r²SCAN+D3(BJ) predicts that VSnS2Se2 (P3m1) (+1.6% biaxial strain in the (0001) plane) has a V/N of 22 Å³/atom.

PBE predicts that Ni3Co3Fe2 (P-4m2) has a V/N of 11 Å³/atom.

PET-OMat-S (machine-learned potential) gives BaPbO3 (Imma) (+0.8% biaxial strain in the (001) plane) a V/N of 17 Å³/atom. Experimentally, unstrained BaPbO3 (Imma) has a volume of 15.44 Å³/atom (diffraction).

r²SCAN+D3(BJ) gives TaMo2NbS8 (P-6m2) (under an applied pressure of 2 GPa) a V/N of 18 Å³/atom.

PBEsol predicts that WTa3O8 (Cmmm) has a V/N of 12 Å³/atom.

PBE predicts that ordered Hf0.4Zr0.6Se2 (I4/mmm) has a V/N of 24 Å³/atom.

revPBE predicts that CaMg4Mn (P-6m2) has a V/N of 25 Å³/atom.

PET-OMat-S (machine-learned potential) gives GaSc2BN4 (Imm2) a V/N of 11 Å³/atom.